Simulation summary

crystal	space group	case	method	theoretical direct band gap [eV]	experiment
GeSnS₂Se₂	-	two-dimensional structure, εxx = +2.4%, other strain components zero, x ∥ shortest lattice vector	HSEsol	1.374	-
ordered In₀.₂₅Ga₀.₇₅Te	P3m1	-	PBE+D3	0.268	-
Sn₂SiGeO₈	Immm	ε_biax = +3% in the (001) plane	PBE0@PBE	2.765	-
Ba2ZrTiO6	Pmm2	-	HSE	4.260	-
Na2Si2O5	Ccc2	-	GLLB-SC	8.834	-
SnO	-	sheet	rSCAN	3.592	-
wurtzite GaN	P63mc	+3% biaxial strain in the (11-20) plane	LDA	1.200	unstrained GaN (wurtzite, P63mc): band gap 3.4 eV (optical)
ordered GaSe₀.₇₅S₀.₂₅	P3m1	-	r2SCAN+rVV10	1.312	-
Sn₃HfSe₆S₂	-	two-dimensional structure	PBE0@PBE	1.641	-
AlSc₂BN₄	P3m1	under 8 GPa pressure	LDA	2.392	-
GaBaLiF₆	P3̄1c	-	HSE06@PBE	8.395	-
AlScIn₂N₄	P3m1	-	LDA	1.005	-